Simulation summary

## NaAlAsH [P63mc, No. 186], under uniaxial strain of +2% in the [11-20] direction
DFT-PBEsol results
remark: without LO-TO splitting
maximum zone-center phonon frequency (no LO-TO splitting): 1605 cm-1

## HfPtAu2 [P4/mmm]
HSE12s results
theoretical electronic band gap: 0.00 eV

## AgTlTe [Pnma, No. 62]
DFT-PBEsol results
K0: 46 GPa

## delta′-niobium nitride, under uniaxial strain of +1.5% in the [1-100] direction
CHGNet 0.3.0 (machine-learned potential) results
V/N: 10.9 Å³ per atom
observed: unstrained NbN (P63/mmc): volume = 10.55 Å³/atom (diffraction)

## alpha-silver aluminate, +1.5% biaxial strain in (10-10), no Poisson relaxation
evGW0@PBEsol results
theoretical electronic band gap: 2.49 eV
observed: unstrained AgAlO2 (3-layer polytype, R-3m): band gap = 3.2 eV (powder, diffuse reflectance)

## CaMnSi2O6 [R-3, No. 148]
hybrid DFT (HSE06) results
V/N: 12.8 Å³ per atom
observed: CaMnSi2O6 (C2/c): volume = 11.65 Å³/atom (diffraction)

## In2B2AsSb3 [Pmm2, No. 25]
PET-OMAD-S (machine-learned potential) results
remark: without LO-TO splitting
maximum zone-center phonon frequency (no LO-TO splitting): 514 cm-1

## AgCuAl2S4 [I-42m]
r2SCAN+rVV10 results
ΔHf: -0.95 eV per atom